When HfLi4Zn [F-43m] is calculated with OFR2, the volume per atom is 15.7 A^3/atom.
We ran DFT-PBEsol on Fe3CoPt2 [P2/m] (-1.2% biaxial strain in the (010) plane) and found that its distance from Pt to its farthest first-shell neighbor is 2.983 angstrom and its perpendicular strain ε⊥ along the (010) normal is 1.240 %.
When MgZn3W4S16 [C2] is calculated with PET-MAD-S 1.6 (machine-learned potential), the volume per atom is 21.7 A^3/atom.
In experiments on Bi (R-3m), the volume is 35.38 Å³/atom (diffraction). We ran DFT-PBEsol on Bi [Im-3m] and found that its volume per atom is 29.9 A^3/atom.